1. Ga$_3$MoO$_6$ (R$\bar{3}$): r2SCAN formation energy per atom -2.0 eV per atom
2. FeTa$_2$O$_6$ (iron(II) tantalate) (R3): PBE formation energy per atom -2.4 eV per atom
3. double perovskite Ca$_2$AlTaO$_6$: HSE06 computed min. direct gap 5.99 eV, ρ 5.77 g/cc, energy relative to the most stable decomposition products -16 meV atom⁻¹
4. NaGeTaO$_5$ (C2/c): PBE net magnetization 0.0 μB/atom
5. Eu$_3$Ga$_8$ (Immm): PBE maximum local magnetic moment 6.77 μ_B, saturation magnetization 0.99 T, magnitude of the spin polarisation of the Fermi-level density of states 41 %, ferromagnetic stabilization energy relative to the lowest competing magnetic order 4 meV per magnetic atom
6. K$_2$Cd$_3$Pb (P6$_3$/mmc): PBE ρ 5.40 g/cc, energy relative to the most stable decomposition products 29 meV atom⁻¹, cohesive energy (E$_{coh}$) 1.28 eV per atom, electronic density of states at the Fermi level N(E$_F$) 0.61 per eV per atom
7. BaHgSn (P6$_3$/mmc): r2SCAN ρ 7.39 g/cc, cohesive energy (E$_{coh}$) 2.62 eV per atom, electronic density of states at the Fermi level N(E$_F$) 0.09 per eV per atom
8. LiVO(PO4) (Pnma): r2SCAN formation energy per atom -2.6 eV per atom
9. Ti$_2$Co$_3$Sn$_2$ (R$\bar{3}$m): r2SCAN atomic volume 15 A^3/atom
10. Ba$_6$Ru$_3$Rh$_7$In$_2$ (P$\bar{3}$m1): the learned potential PET-MAD, at its own relaxed structure and not DFT's volume after relaxation with a machine learning potential 21.40 A^3/atom, formation energy from a machine learning potential at its own optimized geometries -0.071 eV per atom, formation energy with respect to competing phases, with relaxations and energies from the same ML interatomic potential 262 meV atom⁻¹
11. CdZn3Te4 (I-42m): HSEsol computed min. direct gap 1.99 eV, ρ 5.79 g/cc, energy relative to the most stable decomposition products 5 meV atom⁻¹
12. rock-salt barium selenide (Fm$\bar{3}$m): r2SCAN+rVV10 net magnetization 0.0 μB/atom
13. BaC$_2$O$_4$ (barium oxalate) (I4/mcm): PBE0 computed min. direct gap 5.94 eV, ρ 3.79 g/cc, energy relative to the most stable decomposition products 108 meV atom⁻¹
14. SrFeH$_8$ (P4/nmm): HSE06 computed band gap 3.9 eV
15. LiScSiO$_4$ (C2/m): r2SCAN bulk modulus K 72 GPa [expt.: LiScSiO4 (olivine, Pnma): bulk modulus = 118 GPa (single crystal, 300 K, isothermal, K' fixed at 4, high-pressure X-ray diffraction)]
16. Cs$_2$Tl$_7$I$_9$ (C2/m): PBE ρ 3.45 g/cc, energy relative to the most stable decomposition products 51 meV atom⁻¹, cohesive energy (E$_{coh}$) 2.35 eV per atom
17. Na$_3$BiO$_4$ (Pmn2$_1$): r2SCAN formation energy per atom -1.4 eV per atom [expt.: Na3BiO4 (P2/c): formation enthalpy = -288 kcal/mol (298 K)]
18. MnSiB (Fdd2): r2SCAN ρ 5.73 g/cc, cohesive energy (E$_{coh}$) 4.77 eV per atom
19. double perovskite Sr$_2$NiUO$_6$: r2SCAN+U computed band gap 2.0 eV
20. AgI (silver iodide) (P3m1): r2SCAN+D4 ρ 6.60 g/cc, energy relative to the most stable decomposition products 35 meV atom⁻¹ [expt.: AgI (phase not stated): density = 5.67 g/cm³ (298 K)]
21. NaInI$_4$ (sodium tetraiodoindate) (P2$_1$/c): r2SCAN+rVV10 net magnetization 0.0 μB/atom
22. RaCa$_2$Cl$_6$ (P$\bar{3}$1m): r2SCAN+rVV10 atomic volume 32 A^3/atom
23. SiB$_2$O$_4$F$_2$ (I$\bar{4}$2d): PBE atomic volume 29 A^3/atom
24. NaFeF$_3$ (sodium iron trifluoride) (Pnma): r2SCAN+rVV10 maximum local magnetic moment 3.38 μ_B, saturation magnetization 0.00 T, ferromagnetic stabilization energy relative to the lowest competing magnetic order -41 meV per magnetic atom [expt.: ordered moment = 4.246 μB (for Fe, 2 K, neutron powder diffraction)]
25. Ca4Eu2Mg3 (I4/mcm): PBE rigidity modulus 9 GPa, Young's modulus (Y) 23 GPa
26. NaNbSe$_2$ (P6$_3$/mmc): HSE06 computed min. direct gap 1.53 eV
27. KMgNbOF5 (P4mm): PBEsol bandwidth W of the frontier d band 2.03 eV, dominant hopping parameter t for the frontier d bands 0.251 eV, electronic dimensionality from the connectivity of the dominant hopping integrals 2, spread of the on-site energies of the frontier d orbitals 0.00 eV
28. Ba$_2$NBr (P$\bar{3}$m1): r2SCAN+rVV10 atomic volume 28 A^3/atom
29. VTcCl$_6$ (P312): r2SCAN+U atomic volume 25 A^3/atom
30. AgBiF$_9$ (P1): r2SCAN atomic volume 14 A^3/atom
31. LiTlF$_4$ (I4$_1$/a): r2SCAN+U formation energy per atom -2.4 eV per atom
32. ScHfCo$_6$B$_4$ (P6/mmm): r2SCAN atomic volume 10 A^3/atom